ScPt₂Ga intermetallic (I-4m2) by r²SCAN+D3(BJ)-ATM+SOC -> mean density of states in a window of roughly ±0.2 eV centred on EF 0.317 states/eV per atom, ⟨vF⟩ 6.518 10⁵ m/s
chalcopyrite CuInS₂ (I-42d), (001) in-plane biaxial strain of +3% by r²SCAN -> lowest optical-branch frequency at the BZ center (negative for an imaginary mode) 71.16 cm-1
Cs₄Na₄Po₃Te (I4mm) by PBEsol -> average ε∞ 4.884, directionally averaged long-wavelength refractive index 2.210
L12 Ni₃Co by PBEsol -> total magnetic moment per atom 0.9 Bohr magnetons per atom; vs observed: Co0.25Ni0.75 (alloy, fcc, Fm-3m): saturation moment per atom 0.876 μB (298 K)
CdHfO3 (R-3) by PBEsol -> total (electronic + ionic) dielectric constant 16
Ag₂ZnSiS₂Se₂ (C2) by HSE06 -> highest Γ-point phonon frequency of the simulation cell 499.9 cm-1
YHSe₂ (Pmn2₁) by vdW-DF3-opt1 -> hole effective mass (harmonic mean over directions) 0.475 m_e, Voigt–Reuss–Hill shear modulus 17.48 GPa, polycrystalline Young's modulus (Hill) 43.34 GPa, Poisson's ratio (Voigt–Reuss–Hill average) 0.239
Ba2AuP (Fm-3m), -1.5% biaxial strain in the (111) plane by PBEsol (remark: doubtful) -> total (electronic + ionic) dielectric constant 38
Cu₂ZrBi₂ intermetallic (P-3m1) by HSE06 -> calculated bandgap 0.0 eV
hafnium zirconium oxide Hf₂Zr₂O (P4/mmm) by PBEsol -> mean density of states in a window of roughly ±0.2 eV centred on EF 0.690 states/eV per atom, Voigt–Reuss–Hill shear modulus 73.86 GPa, polycrystalline Young's modulus (Hill) 188.6 GPa, second-order elastic constant C11 213.9 GPa, second-order elastic constant C12 110.4 GPa, second-order elastic constant C13 99.27 GPa
Al₃BP₃As (Pmm2) by r²SCAN -> atomic volume 19 Å³ per atom
strontium nickel silicide SrNiSi₂ (R3m) by SevenNet-0 (machine-learned potential) -> K0 70 GPa
Nb₃Co₂In₃ intermetallic (P-62m) by LDA (remark: doubtful) -> atomic volume 16 Å³ per atom
OsIr₇ intermetallic (Fm-3m) by r²SCAN (remark: without LO-TO splitting) -> maximum zone-center phonon frequency (no LO-TO splitting) 192 cm-1
scandium zinc silicide Sc₂ZnSi₂ (P4/mbm) by HSEsol -> mean density of states in a window of roughly ±0.2 eV centred on EF 0.204 states/eV per atom
ZrSi₃C₄ (P-4m2) by HSE06 -> calculated direct gap Eg,dir 1.773 eV
indium zinc arsenide InZnAs₂ (P2/m), cell parameters taken from InAuAs₂ by PBEsol -> mean density of states in a window of roughly ±0.2 eV centred on EF 0.429 states/eV per atom, ⟨vF⟩ 7.437 10⁵ m/s, direction-averaged ωp 6.633 eV, bulk resistivity × MFP, directional mean 10.73 10⁻¹⁶ Ω m²
Cs₂LiSbCl₆ (Fm-3m), cell parameters taken from Cs₂LiYCl₆ by MS2 -> calculated direct gap Eg,dir 3.502 eV
α-BiFeO₃, (10-10) in-plane biaxial strain of -2% by HSE06 -> calculated bandgap 3.4 eV
lutetium indium sulfide LuInS₂ (P6₃/mmc), cell parameters taken from ScInS₂ by LDA -> calculated direct gap Eg,dir 1.776 eV
manganese gallium germanide MnGaGe (P4/nmm), uniaxial strain ∥ [100]: -1.6% by HSE06 (remark: doubtful) -> atomic volume 17 Å³ per atom
Ti₄Co₃Cu intermetallic (Pmmm), strained +1.5% in shear between [100] and [010] by MVS -> mean density of states in a window of roughly ±0.2 eV centred on EF 0.672 states/eV per atom, degree of spin polarisation around EF 56.27 %, maximum local spin moment 1.407 Bohr magnetons
scandium tungsten nitride ScWN₃ (P2₁/m), cell parameters taken from YWN₃ by LDA -> calculated direct gap Eg,dir 1.429 eV
rock-salt ScS (Fm-3m) by HSE06 -> atomic volume 17 Å³ per atom; vs observed: volume 17.23 Å³/atom (diffraction)